According to HSE06, cesium difluorophosphate [Pnma, #62] has a calculated band gap of 7.3 eV. According to r²SCAN, InNi₂Y₂ [Cmmm, #65] has a calculated band gap of 0.0 eV. At the HSE06 level, NiAsO3 [P-31m] shows a calculated band gap of 3.3 eV. At the HSE06 level, La2TiO5 [Pnma] shows a calculated band gap of 5.1 eV. According to r2SCAN+U, Fe₂O₁₀P₃ [P2₁/m, #11] has a calculated band gap of 0.5 eV. According to G0W0 with spin-orbit coupling, In2GeS [I-42d] has a calculated band gap of 0.5 eV. As measured, NaVO3 (C2/c) has a band gap of 3.1 eV (powder, 295 K, diffuse reflectance). According to HSE06, metamunirite (sodium metavanadate) has a calculated band gap of 4.7 eV. According to an optimally tuned hybrid with spin-orbit coupling, ordered GaTe₀.₂₅Se₀.₇₅ [P6₃mc, #186] has a calculated band gap of 1.6 eV.